{"compound": "La2MgZnN", "space_group": "P4/mmm", "method": "hybrid DFT (HSE06)", "volume [Å³/atom]": 22.8}
{"compound": "Pb5C4Ge", "space_group": "I-4m2", "system": "biaxially strained by +1% in the (001) plane", "method": "hybrid DFT (HSE06)", "volume [Å³/atom]": 21.0}
{"compound": "L12 HfIr3", "measured": "volume = 15.13 Å³/atom (diffraction)", "method": "TM", "volume [Å³/atom]": 15.1}
{"compound": "MnFe", "space_group": "Cmmm", "method": "PET-OMat-S (machine-learned potential)", "volume [Å³/atom]": 11.2}
{"compound": "Cu5InSb", "space_group": "P4/mmm", "method": "WC", "volume [Å³/atom]": 15.5}
{"compound": "lithium orthothiophosphate", "space_group": "I-42m", "method": "DFT (r2SCAN)", "volume [Å³/atom]": 19.5}
{"compound": "LuGeBi", "space_group": "Cmcm", "method": "PBEsol+U+D3(BJ)", "volume [Å³/atom]": 22.6}
{"compound": "HgTe", "space_group": "P3221", "measured": "HgTe (F-43m): volume = 33.85 Å³/atom (diffraction)", "method": "DFT (PBEsol)", "volume [Å³/atom]": 29.8}
{"compound": "Rb3TaTeSePo2", "space_group": "Cm", "method": "rev-vdW-DF2", "volume [Å³/atom]": 41.7}
{"compound": "BeMg2O3", "space_group": "Imm2", "method": "r2SCAN+rVV10", "volume [Å³/atom]": 10.0}
{"compound": "FrAgCu2Se2", "space_group": "C2/m", "method": "TM", "volume [Å³/atom]": 30.2}
{"compound": "Sr3CaO4", "space_group": "Cmmm", "method": "MS-PBEl", "volume [Å³/atom]": 16.9}
{"compound": "ZrTiNb4Mo6", "space_group": "C2/m", "method": "optPBE-vdW", "volume [Å³/atom]": 17.0}
{"compound": "Cs2NbO3F", "space_group": "I4mm", "method": "DFT (PBEsol)", "volume [Å³/atom]": 18.2}
{"compound": "Ta2AuAl", "space_group": "Cmm2", "method": "TM", "volume [Å³/atom]": 16.8}
{"compound": "Cs2Al2P2S", "space_group": "C2/m", "system": "-2% biaxial strain in the (001) plane", "method": "DFT (PBEsol)", "volume [Å³/atom]": 26.4}
{"compound": "SnSb2Se2Te2", "space_group": "R3m", "method": "rVV10", "volume [Å³/atom]": 31.3}
{"compound": "BaGa2Ge2", "space_group": "I4/mmm", "method": "hybrid DFT (HSE06)", "volume [Å³/atom]": 23.6}
{"compound": "BaTlSb", "space_group": "Cmc21", "method": "PET-OMat-S+D3(BJ) (machine-learned potential)", "volume [Å³/atom]": 38.4}
{"compound": "In3AlP4", "space_group": "I-42m", "method": "DFT (r2SCAN)", "volume [Å³/atom]": 24.3}
{"compound": "LaNbAl4", "space_group": "F-43m", "method": "MACE-MPA-0 (machine-learned potential)", "volume [Å³/atom]": 18.7}
{"compound": "Ir2Cu3Al3", "space_group": "P-62m", "method": "SevenNet-l3i5 (machine-learned potential)", "volume [Å³/atom]": 14.4}
{"compound": "FrBiBr6", "space_group": "R-3", "system": "biaxially strained by +1.5% in the (11-20) plane", "method": "r2SCAN+rVV10", "volume [Å³/atom]": 35.8}
{"compound": "Hf2ZrCo3Ni3Ga3", "space_group": "Imm2", "method": "DFT (r2SCAN)", "remark": "doubtful", "volume [Å³/atom]": 13.9}